When Bi2Ge2O7 (space group #12) is calculated with r2SCAN, the median energy of optical transitions is 7.272 eV.
We ran rVV10 on C16H22Br6F2P2Sn (space group P-1) and found that its formation energy from the elements is -0.35 eV/atom.
We ran GFN1-xTB (tight binding) on Bi3SbTe6 (space group R3m) and found that its V/N is 30.2 Å^3/atom.
We ran HSE06 on Ga3AlN2As2 (space group #156) and found that its V/N is 16.4 Å^3/atom.
When MgHg2S3 (space group #9) is calculated with LDA (remark: doubtful: it includes the strain energy of another functional's geometry), the formation energy from the elements is -0.65 eV/atom.
We ran HSE06 on La6C2BiSb (space group #225) and found that its V/N is 28.1 Å^3/atom.
When Mg2Ru2O7 (space group #227) is calculated with r2SCAN, the electronic DOS in a window of about ±0.4 eV centered on the Fermi energy is 0.643 states/eV per atom.
When Ag2CuIn9 (space group #12) is calculated with WC, the electronic DOS in a window of about ±0.4 eV centered on the Fermi energy is 0.373 states/eV per atom.
We ran HSE06+D3 on urea (CH4N2O) (space group #113) (at 2 GPa) (remark: without LO-TO splitting) and found that its highest phonon wavenumber at q = 0 (without LO–TO splitting) is 3632 cm-1. Experimentally, CH4N2O (P-421m) has a highest zone-centre phonon of 3453 cm⁻¹ (film, FTIR transmission).
We ran WC on Nb4Mn (space group #87) and found that its electronic DOS in a window of about ±0.2 eV centered on the Fermi energy is 0.911 states/eV per atom.
We ran PBEsol on MoCo5 (space group Cmmm) and found that its electronic DOS in a window of about ±0.2 eV centered on the Fermi energy is 1.312 states/eV per atom, its spin polarization around the Fermi energy is -23.15 %, its polycrystalline shear modulus in the Voigt-Reuss-Hill approximation is 128.3 GPa, its Hill Young's modulus EH is 327.6 GPa, its maximum local spin moment is 1.129 μB and its VRH Poisson's ratio is 0.276.
We ran HSE06 on Y2ZnMnO6 (space group #12) (spins alternating (001) planes) and found that its magnetization M is 0.00 μB/atom.